DFT results

| crystal | space group | system | functional | volume [Å³/atom] | experiment |
|---|---|---|---|---|---|
| TiSe2 | R3m | at 0.5 GPa | rev-vdW-DF2 | 21.5 | TiSe2 (P-3m1) at ambient pressure: volume 21.80 Å³/atom (diffraction) |
| ferroelectric LiTaO3 | R3c | - | HSE06 | 10.5 | volume 10.56 Å³/atom (diffraction) |
| Al₄InN₂P₃ | R3m | ε_biax = +1% in the (0001) plane | SevenNet-0+D3(BJ) (machine-learned potential) | 17.2 | - |
| SnPb₂Se₃ | P-3m1 | - | GGA-PBEsol | 27.7 | - |
| Ru9Ni | P-6m2 | -1.2% biaxial strain in the (0001) plane | PET-OMat-S (machine-learned potential) | 13.3 | - |
| Ni6In2BiSb | P-6m2 | - | GGA-PBEsol | 15.6 | - |
| Cu₂Co₃Ba | P6/mmm | - | HSEsol | 16.3 | - |
| TaCa₅Sb₃O₁₅ | P3m1 | - | r²SCAN | 12.7 | - |